DFT results

compound; symmetry; case; theory; remark; volume [Å³ per atom]; observed
KTaO3; Pm-3m; +0.5% uniaxial strain along [110]; PBEsol; -; 13; unstrained KTaO3 (Pm-3m): volume = 12.69 Å³/atom (298 K, diffraction)
SnCl3; C2/m; at 8 GPa; r2SCAN+D3(BJ); doubtful: the cells may differ in a second way, such as a distortion that only some of them made, so their differences needn't come from the stated change; 22; -
cubic La2CuSi; Fm-3m; -; PBEsol; -; 24; -
SrAlF6; Fm-3m; +2.4% biaxial strain in the (001) plane; PBEsol+D3(BJ); -; 19; -